Simulation summary

With SevenNet-0 (machine-learned potential), we obtain for Nb₂Ti₂CN₃ (P2/m, No. 10) a formation energy from the elements of -1.19 eV atom⁻¹.
Calculations on LiZn2AlO4 (I-42m) with DFT-PBEsol yield a CBM effective mass of 0.32 m₀.
With DFT-PBEsol, we obtain for FeNiCu2 (P4mm) a formation energy from the elements of 0.04 eV atom⁻¹.
With DFT-r2SCAN, we obtain for Na4AuI2Cl (P2/m) a CBM effective mass of 0.38 m₀.
With PET-OMat-S (machine-learned potential), we obtain for Sr₂FeO₂F₂ (I4/mmm, No. 139) (-3.6% uniaxial strain along [110]) an energy difference ΔE with respect to the unstrained lattice of 10.70 meV atom⁻¹ and a stress along the uniaxial loading direction (positive for tension) of -6.213 GPa.
With DFT-r2SCAN, we obtain for ScHfGa₆ (P4/mmm, No. 123) a 300 K lattice-scattering resistivity in the basal plane of 13.11 μΩ cm, a phonon-limited electrical resistivity ρ_c at 300 K of 12.27 μΩ cm, a λ of 0.402 and a conduction-electron mean free path at 300 K of 10.82 nm.
Calculations on HgBi₂F₈ (C2/m, No. 12) with evGW0@PBEsol yield a calculated minimum direct energy gap of 5.959 eV.
Calculations on rock-salt calcium telluride with vdW-DF3-opt2 yield a volume per atom of 31.6 Å^3/atom. When it is measured, the volume is 31.93 Å³/atom (diffraction).
Calculations on TiCrMo (Imma, No. 74) with DFT (LDA) yield an electronic DOS in a window of about ±0.2 eV centered on the Fermi energy of 0.616 states/eV per atom.
Calculations on Ca₂BiCl (R3̄m, No. 166) with optB88-vdW (remark: without LO-TO splitting) yield a maximum zone-center phonon frequency (no LO-TO splitting) of 199 cm-1.
Calculations on CdYAl₄ (Immm, No. 71) with SevenNet-l3i5 (machine-learned potential) yield an incompressibility of 60 GPa.
Calculations on PbLa2TiO6 (P21/c) with DFT-r2SCAN yield a volume per atom of 14.7 Å^3/atom.